Simulation summary

Within revTPSS, AuInSn2 (space group P4mm, No. 99) (+1.5% biaxial strain in the (001) plane) (remark: doubtful: the k-mesh, or the interpolation on it, may be too coarse) is found to have a density of states within about 0.2 eV of the Fermi energy of 0.423 states/eV per atom and a mean carrier speed at the Fermi energy of 8.398 10⁵ m/s.
SnPb2Ge3 (space group I-4m2) (+1.5% biaxial strain in the (001) plane, other dimensions held) was studied in r2SCAN+D3(BJ), where its density of states within about 0.2 eV of the Fermi energy equals 0.137 states/eV per atom.
ScMn5Sn2C2 (space group I4/mmm, No. 139) (+1.5% biaxial strain in the (110) plane) was studied in PW91, where its density of states within about 0.2 eV of the Fermi energy equals 0.773 states/eV per atom, its spin polarization around the Fermi energy equals -34.15 % and its largest on-site spin moment equals 3.320 μ_B.
PbSi2C2Sn (space group P3m1, No. 156) (on the lattice of GeSi2C2Sn) was studied in rev-vdW-DF2, where its density of states within about 0.2 eV of the Fermi energy equals 0.256 states/eV per atom.
Within DFT-PBEsol, CoIr3 (space group Pmmm, No. 47) is found to have a density of states within about 0.2 eV of the Fermi energy of 1.081 states/eV per atom, a spin polarization around the Fermi energy of -4.70 % and a largest on-site spin moment of 1.146 μ_B.
NbWO4 (space group P-6m2) was studied in PBE+rVV10L, where its density of states within about 0.2 eV of the Fermi energy equals 0.433 states/eV per atom.
Within rev-vdW-DF2, β-Sn (space group I41/amd) is found to have a density of states within about 0.2 eV of the Fermi energy of 0.526 states/eV per atom and a mean carrier speed at the Fermi energy of 11.97 10⁵ m/s.
Within r2SCAN+rVV10, TiPt3Si4 (space group Pm, No. 6) is found to have a density of states within about 0.2 eV of the Fermi energy of 0.497 states/eV per atom.
CoNiGeSi (space group Pmmm, No. 47) was studied in WC, where its density of states within about 0.2 eV of the Fermi energy equals 0.581 states/eV per atom and its mean carrier speed at the Fermi energy equals 4.632 10⁵ m/s.
BiSbS3 (space group Immm, No. 71) was studied in DFT-PBEsol, where its density of states within about 0.2 eV of the Fermi energy equals 0.304 states/eV per atom.
Within SCAN, cubic LaFeO3 (at 2 GPa) is found to have a density of states within about 0.2 eV of the Fermi energy of 0.305 states/eV per atom, a spin polarization around the Fermi energy of -36.86 % and a largest on-site spin moment of 3.604 μ_B. In experiments on LaFeO3 (orthorhombic perovskite, Pnma) at ambient pressure, the ordered moment is 3.9 μB (for Fe).
SnCuO2 (space group P4mm, No. 99) (at 4 GPa) was studied in PBE+D3, where its density of states within about 0.2 eV of the Fermi energy equals 0.487 states/eV per atom and its mean carrier speed at the Fermi energy equals 3.318 10⁵ m/s.
Ir3Co7 (space group P3m1, No. 156) was studied in DFT (LDA), where its density of states within about 0.2 eV of the Fermi energy equals 1.110 states/eV per atom, its spin polarization around the Fermi energy equals -15.55 % and its largest on-site spin moment equals 1.596 μ_B.
Sr2CuO4 (space group I4/mmm, No. 139) (-1.5% uniaxial strain along [001]) was studied in vdW-DF (remark: doubtful), where its density of states within about 0.2 eV of the Fermi energy equals 0.577 states/eV per atom.
TaWS4 (space group P-6m2, No. 187) (on the lattice of TaWSe4) was studied in rev-vdW-DF2, where its density of states within about 0.2 eV of the Fermi energy equals 0.424 states/eV per atom.
PtNi2 (space group P-3m1, No. 164) was studied in DFT-PBEsol, where its density of states within about 0.2 eV of the Fermi energy equals 1.581 states/eV per atom, its mean carrier speed at the Fermi energy equals 2.861 10⁵ m/s, its spin polarization around the Fermi energy equals -75.07 % and its largest on-site spin moment equals 0.737 μ_B.
FeCoPtNi (space group Pmmm, No. 47) (-1.2% biaxial strain in the (010) plane) was studied in DFT-PBEsol, where its density of states within about 0.2 eV of the Fermi energy equals 0.720 states/eV per atom, its mean carrier speed at the Fermi energy equals 3.741 10⁵ m/s, its spin polarization around the Fermi energy equals -37.89 %, its largest on-site spin moment equals 2.838 μ_B, its strain energy Es equals 3.262 meV per atom and its mean in-plane stress σ∥ (positive = tensile) equals -3.605 GPa.
β-tin Si (space group I4_1/amd, No. 141) was studied in DFT-r2SCAN, where its density of states within about 0.2 eV of the Fermi energy equals 0.330 states/eV per atom and its mean carrier speed at the Fermi energy equals 13.32 10⁵ m/s.
Within DFT-PBE, Co (space group Im-3m, No. 229) is found to have a density of states within about 0.2 eV of the Fermi energy of 1.402 states/eV per atom, a mean carrier speed at the Fermi energy of 3.477 10⁵ m/s, a spin polarization around the Fermi energy of -79.35 % and a largest on-site spin moment of 1.814 μ_B. Measurements on Co (Im-3m) find an ordered moment of 1.7 μB (film, for Co).
rutile NbO2 was studied in revPBE, where its density of states within about 0.2 eV of the Fermi energy equals 0.518 states/eV per atom.
NbTi2Si2Ge (space group P2/m, No. 10) (+4.5% biaxial strain in the (001) plane, other dimensions held) was studied in DFT-r2SCAN, where its density of states within about 0.2 eV of the Fermi energy equals 0.475 states/eV per atom, its strain energy Es equals 57.60 meV per atom and its mean in-plane stress σ∥ (positive = tensile) equals 12.21 GPa.
perovskite SrVO3 (+1% biaxial strain in the (111) plane, other dimensions held) was studied in DFT-PBEsol, where its density of states within about 0.2 eV of the Fermi energy equals 0.321 states/eV per atom, its largest on-site spin moment equals 0.000 μ_B, its strain energy Es equals 3.119 meV per atom and its mean in-plane stress σ∥ (positive = tensile) equals 4.595 GPa.
Within DFT (LDA), AuHg (space group P63/mmc) (on the lattice of AuSn) is found to have a density of states within about 0.2 eV of the Fermi energy of 0.243 states/eV per atom and a mean carrier speed at the Fermi energy of 11.49 10⁵ m/s.
Within optB88-vdW, ZrMoS4 (space group P2/m, No. 10) (at 4 GPa) is found to have a density of states within about 0.2 eV of the Fermi energy of 0.613 states/eV per atom.